formula, space group, case, theory, remark, result, measured
PbGe (110) surface, F-43m, 6.8 Å thick, LDA, -, N(E) within ~0.2 eV of E_F 0.438 states/eV per atom, -
BiSb3SeSTe4, -, atomically thin sheet, TPSS, -, CBM effective mass 0.10 m₀, -
PtNiGe2, -, "(010) film, about 11 Å thick (on the ordered crystal's own axes), with Al for the outermost Ge", r²SCAN+SOC, -, calculated energy band gap 0.0 eV, -
beta-LiAg (110) surface, Pm-3m, 13.2 Å thick, PBE, -, WF 3.4 eV, -
cubic Laves phase NbCr2, -, "Mo_Cr, 1/16 substitution", r²SCAN+rVV10, doubtful, N(E) within ~0.4 eV of E_F 0.930 states/eV per atom, -
MnCoF4, -, "(100) film, about 10 Å thick ({110} on the underlying tetragonal axes), with Cl for the outermost F", r2SCAN, -, electron affinity χ 5.6 eV, -
L21 VMn2Al (110) surface, -, 4.1 Å thick, PBEsol, doubtful, N(E) within ~0.2 eV of E_F 0.870 states/eV per atom; spin polarization around the Fermi energy -42.27 %; maximum atom-resolved spin moment 2.158 μB, -
FeNiAs4 (11-20) surface, R-3m, 8.2 Å thick, PBEsol, doubtful, surface energy γ 0.8 J m⁻², -
CdI2-type MgI2, -, "atomically thin sheet, 2-layer slab", r2SCAN, -, VBM depth below vacuum 6.7 eV, -
1T-TiSe2, P-3m1, "atomically thin sheet, layer count 1", SevenNet-l3i5 (machine-learned potential), doubtful: it includes the strain energy of another functional's geometry, heat of formation -1.1 eV per atom, -
WSSe, P-3m1, "atomically thin sheet, layer count 1", PBE+D3(BJ), -, cleaving energy 0.6 J m⁻², -
Al2B3N5 (100) surface, C2, 12.5 Å thick, HSE06@PBE, -, VBM depth below vacuum 6.5 eV, -
AuGaS2, R3m, "atomically thin sheet, 4-layer slab", PBE+D3(BJ), -, cleaving energy 0.5 J m⁻², -
SrHfTa2O8, Cm, -, PBEsol, -, avg. distance from Ta to its 6 NNs 1.989 Å, -
TaP, I41md, -, LAK, -, calculated energy band gap 0.0 eV, "band gap 0 eV (metallic, no gap)"
TiSiC2, P3m1, "N_C (site 2 of 6), 1/24 substitution", PET-OMat-S (machine-learned potential), -, ΔE_sub -3.1 eV, -
LiBeAs (100) surface, P4/nmm, 7.5 Å thick, AM05, doubtful: it includes the strain energy of another functional's geometry, surface energy γ 0.8 J m⁻², -
W2Mo (10-10) surface, P-3m1, 11.5 Å thick, PBE, -, calculated energy band gap 0.0 eV, -
NiCu2, Immm, "(110) surface, 10.2 Å film", PW91, -, calculated energy band gap 0.0 eV, -
Fe2CoO3, -, "(001) slab, around 13 angstroms thick, outermost iron swapped out for tin", PBEsol, -, average nearest-neighbor distance 2.071 Å; thickness between the outermost atoms 11.65 Å; nearest-neighbour separation between a substitutional atom and the host film 2.272 Å, -
BaNa2S2 (11-20) surface, P-3m1, 6.8 Å thick, HSE06@PBE, -, calculated minimum direct band gap 3.034 eV, -
Sr2SnS4, Ama2, "V_S (q = 0) (3-fold site), 28 atoms per supercell", PBEsol, -, calculated largest energy gap near the Fermi level 2.042 eV; calculated electronic gap between occupied and empty levels 2.042 eV, -
LaLuO3 (11-20) surface, P3m1, 7.5 Å thick, HSE06@PBE, -, calculated energy band gap 4.4 eV, "LaLuO3 (Pnma): optical gap 5.6 eV (at an unstated temperature, on a single crystal)"
corundum-type Ti2O3 (0001) surface, R-3c, 9.3 Å thick, PBEsol, -, surface energy γ 1.8 J m⁻², -